1. HgInGa4Se8 (space group P-42m): DFT-PBEsol ΔEf -0.5 eV atom⁻¹
2. tetragonal Al2CoIr2VTi2 (space group P-4m2), ordered, space group P-4m2, 33% unlike pairs: PBEsol+DMFT largest persistent d-electron local moment in the paramagnet 2.081 μB, largest instantaneous d-shell magnetic moment 2.608 μB
3. monoclinic C2H4N2Te2 (space group P2_1/c): r2SCAN+D3(BJ) electron band mass 1.05 m_0
4. TiCo (space group Pm-3m), -3.6% uniaxial strain along [111]: DFT-PBEsol (remark: doubtful) max. atomic spin moment ms 0.647 μB
5. TiCo5 (space group Cm), +0.75% biaxial strain in the (010) plane: MACE-MPA-0 (machine-learned potential) volume 12 Å3/atom
6. cubic NiV4Nb (space group F-43m): optPBE-vdW DOS within ~0.2 eV of EF 1.450 states/eV per atom
7. monoclinic Pb6S2SeTe3 (space group C2/m), +1.5% (001) biaxial strain: DFT-PBEsol (remark: doubtful) real refractive index (589 nm) 6.090
8. trigonal AlInPAs (space group P3m1): DFT-r2SCAN compression modulus 72 GPa
9. trigonal Gd2CN2O2 (space group P-3m1): DFT-PBEsol a 3.753 Å, c 8.162 Å, theoretical density 6.446 g/cc, mean NN distance 1.817 Å, smallest first-neighbour distance of carbon 1.233 Å, longest C bond length in the first coordination shell 1.233 Å; vs measured: a = 3.781 Å (powder X-ray diffraction)
10. monoclinic GaPdCa (space group P2_1/c), +3% (100) biaxial strain: DFT-PBEsol volume 21 Å3/atom
11. orthorhombic InCu3Sb2 (space group Cmcm): DFT-PBEsol DOS within ~0.4 eV of EF 0.367 states/eV per atom
12. orthorhombic Ga3Al3Mn2 (space group C222), -2.4% (001) biaxial strain: DFT-PBEsol net magnetic moment μ 0.4 Bohr magnetons per atom
13. B5AlN4P2 (space group R3), -1% biaxial strain in the (0001) plane: GFN1-xTB (tight binding) calculated E_gap 1.6 eV
14. orthorhombic SnLa (space group Cmcm), sheared by +4.5% between the [100] and [010] axes: SCAN+rVV10 calculated E_gap 0.0 eV
15. MoFeGa (space group I4mm): HSEsol (remark: doubtful) compression modulus 249 GPa
16. tetragonal Ni3Pt4Co (space group I4/mmm), P = 4.5 GPa: DFT-PBEsol volume 13 Å3/atom
17. tetragonal SnPb3Se4 (space group I4/mmm): DFT (LDA) volume 27 Å3/atom
18. tetragonal Cu2Ba2PSbF2 (space group P4mm): SevenNet-l3i5 (machine-learned potential) volume 22 Å3/atom
19. monoclinic FeCaCl5 (space group C2/c): HISS (remark: not the ground state) calculated E_gap 2.8 eV
20. monoclinic PbPd6Sb (space group Cm): MACE-MPA-0 (machine-learned potential) modulus of rigidity (Hill average) 40.42 GPa, Hill-averaged Young's modulus 110.4 GPa, maximum phonon frequency at Γ (simulation cell) 170.5 1/cm, E − E(P4/mmm ordering) -1.243 meV/atom, Hill-averaged Poisson ratio 0.366, isotropic aggregate VP 4.051 km s⁻¹
21. trigonal Pd3Pt2Si4 (space group P3m1), at the lattice parameters of Pt2Ni3Si4: DFT-HSE06 (remark: doubtful: it relaxed to a cell whose proportions differ from the given one's by over 8%) calculated E_gap 0.0 eV
22. tetragonal AlAuO2 (space group I-42d): MACE-MPA-0 (machine-learned potential) (remark: without LO-TO splitting) top zone-centre optical mode 785 1/cm
23. rhombohedral molybdenum disulfide (space group R-3m): r2SCAN-L DOS within ~0.2 eV of EF 0.445 states/eV per atom, average band velocity magnitude at EF 3.718 10⁵ m/s
24. carbon dioxide phase III, P = 4 GPa: TASK hole eff. mass (directional harmonic avg.) 2.479 m_0